{"compound": "Ge2SSe", "system": "isolated sheet", "method": "DFT-PBE", "remark": "without LO-TO splitting", "highest optical phonon frequency at Γ [1/cm]": 300}
{"compound": "zinc-blende InAs", "space_group": "F-43m", "system": "-1.6% biaxial strain in the (001) plane", "method": "r2SCAN+D3(BJ)", "remark": "without LO-TO splitting", "highest optical phonon frequency at Γ [1/cm]": 220, "experimental value": "unstrained InAs (F-43m): highest zone-centre phonon = 215 cm⁻¹ (polycrystal, far-infrared reflectivity)"}
{"compound": "GaSBr", "system": "isolated sheet, under an in-plane biaxial strain of +1%", "method": "vdW-DF-cx", "remark": "without LO-TO splitting", "highest optical phonon frequency at Γ [1/cm]": 335}
{"compound": "tungsten disulfide", "system": "isolated sheet, under an in-plane biaxial strain of +2%", "method": "GFN1-xTB (tight binding)", "remark": "without LO-TO splitting", "highest optical phonon frequency at Γ [1/cm]": 436}
{"compound": "hexagonal-diamond germanium", "method": "DFT (LDA)", "remark": "without LO-TO splitting", "highest optical phonon frequency at Γ [1/cm]": 297, "experimental value": "highest zone-centre phonon = 299 cm⁻¹ (4-layer polytype, powder, Raman)"}
{"compound": "B2 cesium bromide", "system": "+1.2% (110) biaxial strain", "method": "PET-OMAD-S (machine-learned potential)", "remark": "without LO-TO splitting", "highest optical phonon frequency at Γ [1/cm]": 68, "experimental value": "unstrained CsBr (Pm-3m): highest zone-centre phonon = 76.39 cm⁻¹ (measured phonon dispersion)"}
{"compound": "SnSiO4", "space_group": "C2", "method": "DFT-PBE", "remark": "without LO-TO splitting", "highest optical phonon frequency at Γ [1/cm]": 1123}
{"compound": "CaLa2Hf", "space_group": "P-3m1", "method": "PET-OMAD-S (machine-learned potential)", "remark": "without LO-TO splitting", "highest optical phonon frequency at Γ [1/cm]": 123}
{"compound": "TaHfCN", "space_group": "P3m1", "method": "PET-OMat-S (machine-learned potential)", "remark": "without LO-TO splitting", "highest optical phonon frequency at Γ [1/cm]": 616}
{"compound": "indium antimonide", "space_group": "P4/mmm", "method": "DFT (LDA)", "remark": "without LO-TO splitting", "highest optical phonon frequency at Γ [1/cm]": 88, "experimental value": "InSb (F-43m): highest zone-centre phonon = 179.5 cm⁻¹ (300 K, THz-TDS and far-FTIR reflectivity)"}
{"compound": "CsVBr3", "space_group": "P63/mmc", "method": "DFT (r2SCAN)", "remark": "not the ground state; without LO-TO splitting", "highest optical phonon frequency at Γ [1/cm]": 272}
{"compound": "Sr2PdO3", "space_group": "Immm", "system": "+0.75% (100) biaxial strain", "method": "DFT (r2SCAN)", "remark": "without LO-TO splitting", "highest optical phonon frequency at Γ [1/cm]": 597}
{"compound": "magnesium tin nitride", "space_group": "P3m1", "system": "fixed MgGeN2 cell", "method": "PBE+D3(BJ)", "remark": "without LO-TO splitting", "highest optical phonon frequency at Γ [1/cm]": 758}
{"compound": "Sn2GeSiO8", "space_group": "Cmm2", "method": "rigid-ion Morse (force field)", "remark": "without LO-TO splitting", "highest optical phonon frequency at Γ [1/cm]": 943}
{"compound": "Cd2SSe", "space_group": "P3m1", "method": "PBE+D3(BJ)", "remark": "without LO-TO splitting", "highest optical phonon frequency at Γ [1/cm]": 303}
{"compound": "ScTaO4", "space_group": "P-4m2", "system": "on the lattice of YTaO4", "method": "DFT-PBE", "remark": "without LO-TO splitting", "highest optical phonon frequency at Γ [1/cm]": 600}